Calculated properties

DFT (r2SCAN) run on YSc2AlN4 (P2/m) (remark: doubtful: the cell and its end members may not have kept one structure) finished: energy of mixing from YSc3N4 and YAl3N4 in the Cmmm structure = 84.56 meV/atom
DFT-PBE run on YScInN3 (Imm2), (100) slab, 8.4 Å film finished: surface energy = 2.10 J/m2
hybrid DFT (HSE06) run on LiSbTe2 (P-42_1m), (100) slab, 14.6 Å film finished: computed smallest direct gap = 1.067 eV
DFT-PBEsol run on CoPt2NiSi2 (R3m) finished: lattice constant a = 3.827 Å, lattice constant c = 19.09 Å, density = 11.60 g/cm³, mean distance to the nearest neighbour = 2.282 Å, shortest distance between two atoms = 2.228 Å
HSE06@PBE run on rutile HfO2, (001) slab, 4.9 Å film finished: computed band gap = 4.12 eV [lab value: bulk HfO2 (phase not stated): band gap = 5.8 eV (approximate value)]
PBEsol+U run on NaCrSe2 (R-3m) finished: largest spin moment on one atom = 3.375 μB [lab value: ordered moment = 2.36 μB (for Cr, powder neutron diffraction)]
MACE-MPA-0+D3(BJ) (machine-learned potential) run on MoWS4 (P-6m2), chlorine replacing sulfur (Cl_S) (next to 3 W), 1 in 16 finished: substitution energy = 0.61 eV
DFT (r2SCAN) run on NbVCO (R3m), (11-20) slab, 4.6 Å film finished: surface energy = 2.57 J/m2
DFT-PBEsol run on SnSi5 (P3m1), (11-20) slab, 6.0 Å film, hydrogen-capped finished: ionization potential = 4.80 eV
PBE+D3(BJ) run on Ga2TeS, two-dimensional structure (remark: doubtful) finished: ionization potential = 5.52 eV
PET-OMat-S+D3(BJ) (machine-learned potential) run on WSTe (R3m), two-dimensional structure, 2 layers finished: cleavage energy = 0.63 J/m2
PBE+D3(BJ) run on HfZrSn2S8 (Pm), two-dimensional structure, 1 layer finished: ionization potential = 6.57 eV
DFT-PBE run on CuPt-ordered Ga2PAs (R3m), neutral arsenic self-interstitial (As_i), 28-atom cell, from the pure elements finished: formation energy = 3.37 eV
DFT-PBEsol run on SnGe2W3O15 (Cm) finished: computed band gap = 1.95 eV
PBE+D3(BJ) run on BiSb3Se4Te2 (Pm), two-dimensional structure, 2 layers finished: cleavage energy = 0.42 J/m2
DFT-PBEsol run on Pt2Mo-type VNi2 (Immm), (010) surface, 3.6 Å film finished: density of states within about 0.2 eV of the Fermi level = 1.544 states/eV per atom, spin polarisation near the Fermi level = 2.42 %, largest spin moment on one atom = 1.367 μB
DFT-PBE run on PdPt2Ni (Pmmm), (110) slab, 4.5 Å film finished: mean distance to the nearest neighbour = 2.616 Å, distance between the film's outermost nuclei = 2.428 Å, shortest distance between two atoms = 2.554 Å
DFT (LDA) run on Ga3AsPN (P2_1) finished: volume = 17.1 Å³/atom
PET-OMat-S+D3(BJ) (machine-learned potential) run on Ga4AlP4As (Cm) finished: bulk modulus = 80 GPa
PET-OMAD-S+D3(BJ) (machine-learned potential) run on SiGe5N8 (I-4) finished: volume = 10.8 Å³/atom
DFT-PBE run on In3GaSe3S, Pb substituting for In (next to 1 In and 3 Se) in a sheet, 8.33% Pb finished: height between the outermost atoms = 5.516 Å, mean distance from the doped site to its 4 nearest neighbours = 2.888 Å, change in area per atom = 1.530 %
DFT-PBE run on ScAlN2, slab cut parallel to the (110) plane, about 8 Å thick ({100} on the underlying cubic axes) finished: electron affinity = 2.20 eV
PBE+D4 run on Ga2NP (R3m), (11-20) surface, 5.3 Å film finished: ionization potential = 5.17 eV
SevenNet-l3i5+D3(BJ) (machine-learned potential) run on Bi4SnGe3O14 (R-3m) finished: volume = 12.6 Å³/atom
DFT-PBE run on Pd (Fm-3m) finished: resistivity times mean free path, ρλ (mean over directions) = 4.333 10⁻¹⁶ Ω m², Poisson's ratio (Hill average) = 0.386, longitudinal speed of sound in a polycrystal = 4.415 km/s, transverse speed of sound in a polycrystal = 1.901 km/s, elastic Debye temperature = 257.7 K [lab value: Poisson's ratio = 0.393 (polycrystal, 291 K, pure, cast), longitudinal speed of sound = 4.54 km/s (fcc, 293 K), transverse speed of sound = 1.958 km/s (298 K, quasi-isotropic), Debye temperature = 274 K (bulk value)]
optB86b-vdW run on HfS3 (P21/m), sheet, 1 layer finished: electron affinity = 4.99 eV
PET-MAD-S 1.6 (machine-learned potential) run on clausthalite (PbSe), chlorine replacing selenium (Cl_Se), 1 in 16 finished: substitution energy = -0.32 eV
PBE+D3(BJ) run on Ta4MoS10 (Cm), sheet, 2 layers finished: mean distance to the nearest neighbour = 2.445 Å, height between the outermost atoms = 9.137 Å, mean spacing of the layers = 5.958 Å
DFT (LDA) run on CoNiGeSi (Pmc2_1), (010) slab, 17.5 Å film finished: computed band gap = 0.00 eV
DFT-PBE run on ZrTiO4 (P21), (001) surface, 10.3 Å film finished: computed band gap = 2.64 eV [lab value: bulk ZrTiO4 (alloy, Pbcn): band gap = 3.65 eV (diffuse reflectance at room temperature)]
PET-OMat-S (machine-learned potential) run on AlCu (R-3m), silver replacing copper (Ag_Cu), 1 in 16 finished: substitution energy = 0.34 eV
DFT-PBEsol run on WNbO4 (Cmmm), (010) slab, 7.0 Å film finished: mean distance to the nearest neighbour = 1.949 Å, distance between the film's outermost nuclei = 6.877 Å, shortest distance between two atoms = 1.882 Å